Calculated properties

| Crystal | Space group | Case | observed | Functional | Remark | Result |
|---|---|---|---|---|---|---|
| IrPt | I41/amd | - | - | r²SCAN | - | mean density of states in a window of roughly ±0.2 eV centred on E<sub>F</sub> 1.093 states/eV per atom; average Fermi velocity 4.613 10⁵ m/s; Hill shear modulus 146.0 GPa; aggregate Young's modulus Y (VRH) 380.9 GPa; C<sub>11</sub> 483.4 GPa; C<sub>12</sub> 249.6 GPa |
| In5 Zn1 | Cmmm | - | - | PBEsol+D3(BJ) | - | mean density of states in a window of roughly ±0.2 eV centred on E<sub>F</sub> 0.445 states/eV per atom |
| Hf2 In1 Nb1 | Cmcm | - | - | GGA-PBEsol | - | mean density of states in a window of roughly ±0.2 eV centred on E<sub>F</sub> 0.886 states/eV per atom; Hill shear modulus 49.38 GPa; aggregate Young's modulus Y (VRH) 131.0 GPa; Poisson's ratio (Hill) 0.326; longitudinal sound velocity v<sub>l</sub> (polycrystalline) 4.044 km/s; polycrystalline shear wave velocity 2.054 km/s |
| Au4Ga3Bi3 | P3m1 | - | - | revTPSS | - | mean density of states in a window of roughly ±0.2 eV centred on E<sub>F</sub> 0.420 states/eV per atom |
| Co2 Mo1 Nb1 Si4 | P-4m2 | - | - | SCAN+rVV10 | - | mean density of states in a window of roughly ±0.2 eV centred on E<sub>F</sub> 0.829 states/eV per atom |
| Al1 Ru3 Sb1 Y1 | P-6m2 | - | - | AM05 | doubtful | mean density of states in a window of roughly ±0.2 eV centred on E<sub>F</sub> 0.998 states/eV per atom |
| Ta3W3Ti2 | Immm | at 16 GPa | - | HSE | - | mean density of states in a window of roughly ±0.2 eV centred on E<sub>F</sub> 0.659 states/eV per atom |
| Cu2 Rh1 Ti1 | I4/mmm | +1.5% [100] uniaxial strain | - | r²SCAN-L | - | mean density of states in a window of roughly ±0.2 eV centred on E<sub>F</sub> 0.430 states/eV per atom; average Fermi velocity 3.710 10⁵ m/s |
| Co1 Cu1 Ir1 Nb1 | F-43m | - | - | r²SCAN | - | mean density of states in a window of roughly ±0.2 eV centred on E<sub>F</sub> 0.343 states/eV per atom; average Fermi velocity 3.104 10⁵ m/s; Hill shear modulus 51.17 GPa; aggregate Young's modulus Y (VRH) 143.6 GPa; C<sub>11</sub> 261.4 GPa; C<sub>12</sub> 239.2 GPa |
| Al1 Cr4 Mo1 | F-43m | +0.75% [110] uniaxial strain | - | SCAN | - | mean density of states in a window of roughly ±0.2 eV centred on E<sub>F</sub> 0.542 states/eV per atom |
| Co1 Ir1 Sn1 V1 | F-43m | constrained to the MnIrCoSn lattice | - | r²SCAN | - | mean density of states in a window of roughly ±0.2 eV centred on E<sub>F</sub> 0.521 states/eV per atom; average Fermi velocity 2.201 10⁵ m/s; spin polarisation in the vicinity of the Fermi level 99.98 %; maximum site-projected spin moment 1.552 μ_B |
| Ge2 Mn2 Yb1 | I4/mmm | biaxially strained by +1.6% in the (001) plane | unstrained Ge2 Mn2 Yb1 (I4/mmm): ordered moment = 3.03 μB (powder, for Mn, 10 K, neutron diffraction) | SCAN+rVV10 | not the ground state; 4f moments left out | mean density of states in a window of roughly ±0.2 eV centred on E<sub>F</sub> 0.422 states/eV per atom; spin polarisation in the vicinity of the Fermi level -10.12 %; maximum site-projected spin moment 3.885 μ_B |
| Ag2 Hg1 Se3 Si1 Te1 | Cm | biaxially strained by +1.5% in the (010) plane | - | vdW-DF3-opt1 | - | mean density of states in a window of roughly ±0.2 eV centred on E<sub>F</sub> 0.067 states/eV per atom |
| BaAu | Pnma | - | - | GGA-PBEsol | - | mean density of states in a window of roughly ±0.2 eV centred on E<sub>F</sub> 0.632 states/eV per atom |
| Cr1 Mn1 Nb2 | Fm-3m | - | - | GGA-PBEsol | - | mean density of states in a window of roughly ±0.2 eV centred on E<sub>F</sub> 0.795 states/eV per atom; average Fermi velocity 4.008 10⁵ m/s; Hill shear modulus 85.56 GPa; aggregate Young's modulus Y (VRH) 228.4 GPa; C<sub>11</sub> 419.7 GPa; C<sub>12</sub> 135.5 GPa |
| YTeSe2O | P4/nmm | on the lattice of LaTeSe2O | - | GGA-PBEsol | - | mean density of states in a window of roughly ±0.2 eV centred on E<sub>F</sub> 0.161 states/eV per atom |
| cubic perovskite strontium ferrate(IV) | - | +2% biaxial strain in (001), no Poisson relaxation | unstrained SrFeO3 (perovskite, Pm-3m): ordered moment = 2.7 μB (for Fe, 77 K, helical spin structure) | GGA-PBEsol | - | mean density of states in a window of roughly ±0.2 eV centred on E<sub>F</sub> 0.230 states/eV per atom; spin polarisation in the vicinity of the Fermi level -27.73 %; maximum site-projected spin moment 2.816 μ_B; total energy per atom referenced to zero strain 10.25 meV per atom; mean in-plane stress σ<sub>∥</sub> (positive = tensile) 7.511 GPa |
| Ba4 Mg3 Zn1 | P4/mmm | biaxially strained by -1.2% in the (001) plane | - | HSE | - | mean density of states in a window of roughly ±0.2 eV centred on E<sub>F</sub> 0.795 states/eV per atom; total energy per atom referenced to zero strain 1.433 meV per atom; mean in-plane stress σ<sub>∥</sub> (positive = tensile) -0.279 GPa |
| Zr3Ir2Cu | Cmmm | - | - | r²SCAN | - | mean density of states in a window of roughly ±0.2 eV centred on E<sub>F</sub> 0.581 states/eV per atom |
| Ni4 Rh1 | I4/m | - | - | GGA-PBEsol | - | mean density of states in a window of roughly ±0.2 eV centred on E<sub>F</sub> 1.430 states/eV per atom; spin polarisation in the vicinity of the Fermi level -49.04 %; maximum site-projected spin moment 0.734 μ_B |
| Sc3HfCo4 | Pmmm | +1.5% biaxial strain in the (001) plane | - | r²SCAN | - | mean density of states in a window of roughly ±0.2 eV centred on E<sub>F</sub> 0.347 states/eV per atom; spin polarisation in the vicinity of the Fermi level 40.85 %; maximum site-projected spin moment 1.069 μ_B |
| Co3 Pt2 W3 | Pmm2 | - | - | GGA-PBEsol | - | mean density of states in a window of roughly ±0.2 eV centred on E<sub>F</sub> 1.009 states/eV per atom; spin polarisation in the vicinity of the Fermi level -34.89 %; maximum site-projected spin moment 1.639 μ_B |
| Heusler MnCo<sub>2</sub>Ge | - | biaxially strained by -2% in the (111) plane | unstrained MnCo2Ge (Fm-3m): ordered moment = 3.25 μB (for Mn, XMCD) | LDA | - | mean density of states in a window of roughly ±0.2 eV centred on E<sub>F</sub> 0.308 states/eV per atom; average Fermi velocity 5.184 10⁵ m/s; spin polarisation in the vicinity of the Fermi level 94.25 %; maximum site-projected spin moment 3.202 μ_B |
| Cd2 Ir4 Mo1 W1 | P4/mmm | - | - | r²SCAN | - | mean density of states in a window of roughly ±0.2 eV centred on E<sub>F</sub> 0.498 states/eV per atom |